Simulation summary

DFT (PBEsol) predicts that Pt₂Si (diplatinum silicide) in Pnma (at the lattice parameters of Co₂Si) has a density of states within about 0.4 eV of the Fermi level of 0.264 states/eV per atom.

SevenNet-l3i5 (machine-learned potential) gives Al₅PAs₂Sb₂ in Imm2 a volume of 25.6 Å³/atom.

DFT (PBEsol) gives Pd₅CuSn₆ in P3̄m1 a bulk modulus of 118 GPa.

DFT (PBE) gives SnSiO₄ in Cmmm (biaxially strained by -1.5% in the (100) plane) (remark: without LO-TO splitting) a top optical phonon of 824 cm-1.

MS2 gives D03 Fe₃Ga (at the lattice parameters of Fe₃Al) a net moment of 1.75 μB/atom.

PET-OMat-S (machine-learned potential) predicts that HfWO₅ in Pm has a lowest optical phonon at the zone centre (negative if imaginary) of 19.15 cm⁻¹.

PET-MAD-S 1.6 (machine-learned potential) predicts that InGa₂Al₂Sb₅ in R3m (biaxially strained by -1% in the (0001) plane) has an energy relative to the unstrained cell of 2.013 meV/atom and a mean in-plane stress, positive in tension of -1.065 GPa.

optB88-vdW gives monoclinic strontium zinc tungstate a computed band gap of 3.15 eV.

PET-OMat-S (machine-learned potential) predicts that Ta₂Nb₃C₅ in P6̄m2 has a bulk modulus of 271 GPa.

PW91 predicts that antiperovskite Co₃ZnC has a net moment of 0.00 μB/atom.

r2SCAN meta-GGA gives ScPb2NbO6 in Pmm2 (+1.6% uniaxial strain along [010]) a computed band gap of 2.74 eV. In experiments on unstrained ScPb2NbO6 (alloy, Pm-3m), the band gap is 3.2 eV (optical absorption edge).

DFT (PBEsol) gives RuCoPtNi in Pmmm a density of states within about 0.2 eV of the Fermi level of 1.603 states/eV per atom, a mean Fermi velocity of 2.589 10⁵ m/s, a spin polarisation near the Fermi level of -4.17 % and a largest spin moment on one atom of 1.616 μB.

DFT (PBEsol) predicts that a 2D sheet of BiSbTe₃ has a computed smallest direct gap of 1.026 eV.

PBE+D3(BJ) predicts that NbMoSn₂S₈ in Pmm2 has a computed band gap of 0.00 eV.

DFT (PBEsol) predicts that HfSiC2 in R3m (remark: doubtful) has a mean electronic relative permittivity of 12.39 and a long-wavelength refractive index (mean over directions) of 3.520.

SevenNet-l3i5 (machine-learned potential) predicts that IrNiGe in P6₃/mmc (remark: without LO-TO splitting) has a top optical phonon of 285 cm-1.

DFT (PBEsol) predicts that Ti2NbMoO8 in Pm (remark: doubtful: it includes the strain energy of another functional's geometry) has an energy of formation of -2.69 eV/atom.

r2SCAN meta-GGA predicts that Zr₂TiPdSi₄ in Pm (uniaxial strain ε = +4.5% along [001]) has a volume of 16.5 Å³/atom.

GFN1-xTB (tight binding) predicts that W6ZnSiSe6 in P-6 (at 3 GPa) has a density of states within about 0.4 eV of the Fermi level of 0.139 states/eV per atom.

DFT (PBE) gives CaSb₂O₆ (calcium metaantimonate) in Fm3̄m a density of 5.211 g/cm³, a mean distance to the nearest neighbour of 2.053 Å, a lattice constant a of 7.851 Å and a mean distance from the Sb site to its 6 nearest neighbours of 1.963 Å.

DFT (PBE) gives HfZrO₄ (HZO) in P2₁/m ([001]–[010] shear strain: +2.25%) a computed band gap of 4.22 eV.

PET-OMat-S (machine-learned potential) gives cubic SrRuO3 in Pm-3m (at 5 GPa) a volume of 12.1 Å³/atom. Experiment gives SrRuO3 (Pnma) at ambient pressure a volume of 12.08 Å³/atom (diffraction).

SCAN gives Pb3Hg3S2Se4 in P4mm (remark: doubtful: it includes the strain energy of another functional's geometry) an energy of formation of -0.27 eV/atom.

r2SCAN meta-GGA gives TiWO5 in Pm (+2% biaxial strain in the (001) plane, other dimensions held) a hole mass (harmonic mean over directions) of 2.088 m_e, an energy relative to the unstrained cell of 14.48 meV/atom and a mean in-plane stress, positive in tension of 9.859 GPa.

HSE06@PBE predicts that Ru4GeSi3 in R3 (+2% biaxial strain in the (0001) plane) (remark: doubtful: the step to a band edge, which was taken from another method's bands, may not hold here) has a computed band gap of 0.25 eV.

MACE-MPA-0 (machine-learned potential) gives Ge₂Sb₂Se₂Te₃ in Cm a lowest optical phonon at the zone centre (negative if imaginary) of -95.19 cm⁻¹.

HSE06@PBE predicts that a 2D sheet of SnSSe has a computed band gap of 1.70 eV.

DFT (PBE) predicts that Sn₂GeSi in R3m has a density of states within about 0.2 eV of the Fermi level of 0.192 states/eV per atom and a mean Fermi velocity of 4.931 10⁵ m/s.

r2SCAN+D3(BJ) predicts that SC16 GaAs in Pa-3 has a volume of 20.8 Å³/atom. Experiment gives GaAs (F-43m) a volume of 22.59 Å³/atom (diffraction).

rVV10 predicts that AlBN₂ in Amm2 (pressure: 1.5 GPa) has a hole mass (harmonic mean over directions) of 1.614 m_e.

revPBE predicts that CuCo₂Ni in R3̄m has a density of states within about 0.2 eV of the Fermi level of 1.008 states/eV per atom, a mean Fermi velocity of 3.178 10⁵ m/s, a spin polarisation near the Fermi level of -69.06 % and a largest spin moment on one atom of 1.664 μB.

SevenNet-0 (machine-learned potential) gives WPb₂ in P6₄22 (remark: doubtful: it relaxed to a cell whose proportions differ from the given one's by over 8%) an energy of formation of 1.19 eV/atom.